DFT results

Si₄GeSn₃ [R3m, No. 160] / DFT (PBEsol) / density of states within about 0.4 eV of the Fermi energy 0.056 states/eV per atom
MnPdGe [P6̄2m, No. 189], (101̄0) facet, 10.1 Å film / DFT (PBEsol) / work function 4.55 eV
Zr₂Pt₃S₂Se₈ [P3̄m1, No. 164], point defect Br_S, 1 in 6 / MACE-MPA-0 (machine-learned potential) (remark: doubtful: it includes the strain energy of another functional's geometry) / ΔE_sub 0.03 eV
YNi₂P₂ [I4/mmm, No. 139], (100) facet, 3.8 Å film / DFT (PBE) / work function 3.73 eV
TaSiC₂ [P6₃mc, No. 186], (101̄0) facet, 11.1 Å film / DFT (PBEsol) / work function 3.81 eV
Sc₄CdPb [P6̄m2, No. 187], (112̄0) facet, 7.5 Å film / DFT (PBEsol) / mean nearest-neighbour distance 2.953 angstrom / geometric slab thickness excluding atomic radii 5.239 angstrom / minimum interatomic distance 2.819 angstrom
InScS3 [P63/mmc], (10-10) surface, 14.4 Å film / rev-vdW-DF2 / electron affinity 4.95 eV
Cu3Au-type Ni₃In, (111) facet, 6.5 Å film / DFT (PBE) / work function 4.61 eV
alpha-Bi₂Se₃ / PET-OMAD-S+D3(BJ) (machine-learned potential) / V/N 26.6 Å³/atom; vs measured: volume = 28.38 Å³/atom (diffraction)
Li2TaNbS6 [R3] / DFT (PBEsol) / E_f -0.96 eV atom⁻¹
BaFe2S3 [Cmcm], (110) surface, 6.8 Å film / DFT (PBE) / work function 3.44 eV
Be₂YN₂Br [P6̄m2, No. 187], (112̄0) facet, 7.8 Å film / r2SCAN meta-GGA (remark: doubtful: the cells may differ in a second way, such as a distortion that only some of them made, so their differences needn't come from the stated change) / theoretical lowest direct band-gap energy E_dir 1.471 eV
Sn3C2Ge [P3m1], (11-20) surface, 3.7 Å film / PET-OMAD-S (machine-learned potential) / E_surf 0.81 J m-2
HfSnS3Se, sheet / HSE06 hybrid DFT (remark: doubtful) / electron affinity 5.99 eV
MoSSe [C2/m, No. 12], 2D sheet, 1 layer / BLYP / ionisation energy 5.25 eV
BaEuSi₄ [P3̄m1, No. 164], neutral point defect Hᵢ, 24-atom cell, from the pure elements / r2SCAN meta-GGA (remark: doubtful: it includes the strain energy of another functional's geometry) / E_f 0.05 eV
PdSe2 [Pa-3], (001) surface, 6.2 Å film / PET-OMAD-S (machine-learned potential) / E_surf 0.30 J m-2
Hf₂Ti₂VN₅ [Imm2, No. 44] / DFT (PBEsol) (remark: doubtful) / maximum local spin moment 0.295 Bohr magnetons
TiCrTa₂O₈ [Imm2, No. 44] / BLYP / density of states within about 0.4 eV of the Fermi energy 0.392 states/eV per atom / spin polarization P close to the Fermi level 15.11 % / maximum local spin moment 2.819 Bohr magnetons
LaSO [Cmce, No. 64], (110) facet, 8.0 Å film / BLYP+D3(BJ) / electron affinity 1.24 eV
CdFe2Sb2P6O24 [R-3] / DFT-LDA / E_f -2.03 eV atom⁻¹
Mo₃Ag [P2/m, No. 10], neutral point defect Nᵢ, 24-atom cell / DFT-LDA / density of states within about 0.4 eV of the Fermi energy 0.690 states/eV per atom
PtBi₂ [I4/mmm, No. 139] / MACE-MPA-0 (machine-learned potential) / V/N 25.9 Å³/atom; vs measured: PtBi2 (Pa-3): volume = 25.09 Å³/atom (diffraction)
MoNiSi [F-43m], Cu substituting for Ni, 1 in 8 / PET-OMat-S (machine-learned potential) / ΔE_sub 1.45 eV
ZrSi₃O₈ [Fmm2, No. 42] / rigid-ion Morse (force field) / V/N 21.2 Å³/atom
ZrNb3B8 [P6/mmm], neutral B vacancy (site 1 of 2), 24-atom cell, from the pure elements / DFT (PBE) / E_f 0.95 eV
Sr₂HfRuO₆ [I4/m, No. 87] / r2SCAN meta-GGA / density of states within about 0.4 eV of the Fermi energy 0.248 states/eV per atom / spin polarization P close to the Fermi level -99.35 % / maximum local spin moment 1.453 Bohr magnetons
AlB₃N₄ [Amm2, No. 38] / DFT (PBEsol) / V/N 7.0 Å³/atom
Hf₃VO₈ [C2/m, No. 12] / DFT (PBEsol) / E_f -3.24 eV atom⁻¹
HfNBr [Pmmn], sheet, 2 layers / HSE06@PBE / theoretical energy gap 3.35 eV
Al₂NP [R3m, No. 160], (112̄0) facet, 6.9 Å film / DFT (PBE) / electron affinity 3.92 eV
Cs2Se3 [Cmc21], (100) surface, 12.2 Å film / DFT (PBE) / mean nearest-neighbour distance 2.876 angstrom / geometric slab thickness excluding atomic radii 11.63 angstrom / minimum interatomic distance 2.372 angstrom